Computed values

KNaCr2F6 [Pc] by GGA-PBE -> theoretical band gap 0.08 eV
Bi2TeO6 [P21/c] by r²SCAN -> electronic permittivity by r2SCAN 5.45
Pt3Cd4Ga2 [I4/mmm] by r²SCAN -> shear modulus 15 GPa, Young's modulus 43 GPa
MgS2O7 [Cmcm] by DD-r2SCANH -> theoretical band gap 10.84 eV
K2SnS3 [C2/m] by r²SCAN -> density 2.64 g/cm³, energy above competing phases 5 meV/atom, cohesive energy 3.40 eV/atom
Rb2KFeF6 [C2/m] by HSE -> largest atomic moment 4.13 μB, magnetisation 0.33 T, lead of parallel spins over the best other order 0.0 meV per magnetic atom
Rb2W3Mo3S6 [P-6] by r2SCAN+rVV10 -> theoretical least direct gap 0.43 eV
CsCu2F6 [I41/amd] by r²SCAN -> largest atomic moment 0.98 μB, magnetisation 0.00 T, size of the spin polarisation at Fermi level 0.0 %, lead of parallel spins over the best other order -42 meV per magnetic atom
Na3Be3SiAs2 [P-6m2] by r²SCAN -> energy of formation -0.26 eV per atom
GaTaO4 [I41/a] by r²SCAN -> volume 10.0 Å³ per atom
Ti3CoB2 [Amm2] by r²SCAN -> net moment 0.14 μB per atom
ErNiSn [P-62m] by GGA-PBE -> shear modulus 52 GPa, Young's modulus 133 GPa
YNi4Au [F-43m], no spin by r²SCAN -> volume 13.8 Å³ per atom
Mn2Pd4ZnGa [Cmmm] by GGA-PBE -> density 9.46 g/cm³, energy above competing phases 27 meV/atom, cohesive energy 3.72 eV/atom, states at Fermi level 0.31 per eV per atom
rhombohedral AgBiSe2 [R-3m] by HSE -> theoretical band gap 0.74 eV [lab value: AgBiSe2 (P-3m1): band gap 0.6 eV (at an unstated temperature)]
SnV2TcO8 [C2/m] by r2SCAN+U -> volume 10.7 Å³ per atom